Computed values

Within DFT (r2SCAN), ordered TlGaS₁.₅Te₀.₂₅Se₀.₂₅ (Cm) is found to have a volume per atom of 25.0 Å^3/atom. Within hybrid DFT (HSE06), the (110) face of AgTeI (C2/m) (11.7 Å film) (remark: doubtful: it includes the strain energy of another functional's geometry) is found to have a specific surface energy of 0.28 J/m^2. As measured, SnCa2O4 (Pbam) has a band gap of 5.05 eV. Within MS1, SnCa₂O₄ (Pbam) is found to have a calculated largest gap near E_F of 3.433 eV and a calculated HOMO-LUMO gap of 3.433 eV. Within DFT (r2SCAN), the (110) face of Si₂CGe (Fmm2) (6.5 Å film) is found to have a mean nearest-neighbour (NN) spacing of 1.888 angstrom, a film thickness (nucleus to nucleus) of 5.381 angstrom and a minimum atomic pair distance r_min of 1.773 angstrom. Within DFT (r2SCAN), PdIrLa₂ (Amm2) is found to have a unit-cell edge length a of 4.444 angstrom, a lattice parameter b of 3.993 angstrom, a c of 11.09 angstrom, a crystal density of 9.731 g cm⁻³, a mean nearest-neighbour (NN) spacing of 2.984 angstrom and a minimum atomic pair distance r_min of 2.969 angstrom. Substitutional bismuth on the barium site (Bi_{Ba}) (site 2 of 2) in 9R-RuBaO₃ (1 in 6) was studied in HISS (remark: doubtful: the cells may differ in a second way, such as a distortion that only some of them made, so their differences needn't come from the stated change), where its mean density of states in a window of roughly ±0.4 eV centred on E_F equals 0.097 states/eV per atom. Within DFT (r2SCAN), Ba3ScAlBi4 (Cm) is found to have a volume per atom of 38.3 Å^3/atom. Within DD-RSH-CAM, a neutral vacant sulfur site (Va_{S}) (site 4 of 7) in ordered Cd₀.₁₂₅Zn₀.₈₇₅S₀.₈₇₅Se₀.₁₂₅ (P3m1) (48-atom cell) is found to have a calculated largest gap near E_F of 2.285 eV and a calculated HOMO-LUMO gap of 2.285 eV. Experimentally, Mg2Si (Fm-3m) has a band gap of 0.77 eV (extrapolated to 0 K). Within hybrid DFT (HSE06), Mg2Si (Fm-3m) is found to have a calculated largest gap near E_F of 0.573 eV and a calculated HOMO-LUMO gap of 0.573 eV. ordered Hf₀.₅Zr₀.₅SnS₄ (C2/m) was studied in DFT-PBEsol, where its ΔH_f equals -0.94 eV per atom. Substitutional selenium on the nitrogen site (Se_{N}) in MgCN₂ (R3̄m) (1 in 32) was studied in SevenNet-l3i5 (machine-learned potential), where its ΔE_sub equals 2.86 eV. Within DFT (r2SCAN), the (101̄1) face of Sn₄AuPd₂ (R3̄m) (11.2 Å film) (remark: doubtful) is found to have a WF of 4.40 eV. Within DFT (r2SCAN), the (010) face of In₂AgSbTe₂ (Cmc2₁) (11.8 Å film) is found to have an E_vac − E_CBM of 3.98 eV. The (11-20) surface of MgNi4P2 (R-3m) (9.4 Å film) was studied in DFT-PBEsol, where its WF equals 4.70 eV. Within hybrid DFT (HSE06), Ca substituting for Na in NaLa2RuO6 (P21/c) (1 in 4) (remark: not the ground state; doubtful: the cell's symmetry or starting geometry may have kept it from a lower structure) is found to have a calculated largest gap near E_F of 1.369 eV and a calculated HOMO-LUMO gap of 0.074 eV. The (100) surface of La2Pd2Sn (P4/mbm) (15.6 Å film) was studied in hybrid DFT (HSE06), where its mean density of states in a window of roughly ±0.2 eV centred on E_F equals 0.472 states/eV per atom. The (100) surface of Cs2RhF4Cl2 (I4/mmm) (10.4 Å film) was studied in DFT-PBEsol, where its specific surface energy equals 0.13 J/m^2. Within rVV10, Cu₂Pt (P3̄m1) (remark: doubtful: it includes the strain energy of another functional's geometry) is found to have a ΔH_f of -0.05 eV per atom. Within DFT (r2SCAN), substitutional tungsten on the scandium site (W_{Sc}) (next to 9 Ag and 1 Au) in Ag₃AuSc₂ (P4mm) (1 in 8) is found to have a unit-cell edge length a of 3.512 angstrom, a c of 8.831 angstrom, an average bond length at the dopant site (10 nearest neighbors) of 2.854 angstrom and a volume change per atom of -1.782 %. In the lab, undoped ZnCu2SiTe4 (tetragonal, I-42m) shows a band gap of 1.47 eV. Substitutional germanium on the zinc site (Ge_{Zn}) in stannite-type ZnCu₂SiTe₄ (1 in 4) was studied in SOGGA11-X, where its calculated largest gap near E_F equals 1.466 eV and its calculated HOMO-LUMO gap equals 1.466 eV. Within hybrid DFT (HSE06), a neutral vacant platinum site (Va_{Pt}) (site 4 of 5) in PdPt₁₄W (P4/mmm) (32-atom cell) is found to have a mean density of states in a window of roughly ±0.4 eV centred on E_F of 0.830 states/eV per atom. Within HSE06+D3(BJ), substitutional arsenic on the selenium site (As_{Se}) in W₃TaS₆Se₂ (Pmm2) (1 in 4) is found to have a mean density of states in a window of roughly ±0.4 eV centred on E_F of 0.169 states/eV per atom. Within DFT-PBEsol, the (110) surface of SrSnO3 (Cmcm) (6.1 Å film) is found to have a specific surface energy of 1.11 J/m^2. Within DFT (LDA), Sb substituting for S (site 1 of 6) in CdZn7S6Se2 (Cm) (1 in 12) is found to have a calculated HOMO-LUMO gap of 0.000 eV. The (101) surface of V6Ga2C (I4/mmm) (17.6 Å film) was studied in hybrid DFT (HSE06), where its calculated energy gap equals 0.00 eV. Substitutional cobalt on the zinc site (Co_{Zn}) in chalcopyrite SnZnP₂ (I4̄2d) (25% Co) was studied in DFT-PBEsol (remark: doubtful), where its net μ_spin per cell equals 0.359 μ_B and its largest single-site spin moment (m_max) equals 0.220 μ_B. Within r2SCAN+SOC, MgAgF4 (P21/c) is found to have a calculated energy gap of 0.00 eV. The (112̄0) face of Sn₃Rh₂ (P6₃/mmc) (4.2 Å film) was studied in HSE12s (remark: doubtful: it includes the strain energy of another functional's geometry), where its specific surface energy equals 1.16 J/m^2. ZnAcAsO (P4/nmm) was studied in DFT-PBEsol, where its bulk modulus equals 72 GPa. Substitutional barium on the calcium site (Ba_{Ca}) in Pd₅LaCaP₂ (P4/mmm) (1 in 4) was studied in DFT (r2SCAN), where its mean density of states in a window of roughly ±0.4 eV centred on E_F equals 0.256 states/eV per atom. Within rSCAN, Zr3Pd4SbPAs2 (Fmm2) (remark: doubtful: it includes the strain energy of another functional's geometry) is found to have a ΔH_mix relative to Zr₃Pd₄Sb₂As₂ (I4̄2m) and Zr₃Pd₄P₂As₂ (I4̄2m) of 9.660 meV per atom. Within DFT-PBEsol, ScYGe₂ (Pmc2₁) is found to have a mean density of states in a window of roughly ±0.2 eV centred on E_F of 0.479 states/eV per atom.